| formula | space group | experiment | theory | volume [Å³ per atom] |
|---|---|---|---|---|
| Ba1 I6 K1 Rb1 Sn1 | R3, no. 146 | - | rev-vdW-DF2 | 50 |
| aluminum diboride | P6/mmm, no. 191 | - | r2SCAN+D4 | 8 |
| Fe1 Ge1 Ru1 Ti1 | F-43m, no. 216 | - | SevenNet-0 (machine-learned potential) | 13 |
| Cl2 Nb1 Se2 | C2/m, no. 12 | Cl2 Nb1 Se2 (P-1): volume = 23.68 Å³/atom (diffraction) | rVV10 | 24 |
| Ba1 O6 Pb1 S1 | P312, no. 149 | - | r²SCAN | 15 |
| Cu3 Ru1 | Pm-3m, no. 221 | - | LDA | 12 |
| Cd1 Mg1 Se3 Zn1 | P1, no. 1 | - | PBEsol | 25 |
| BeGePAs | Cc | - | PBEsol | 18 |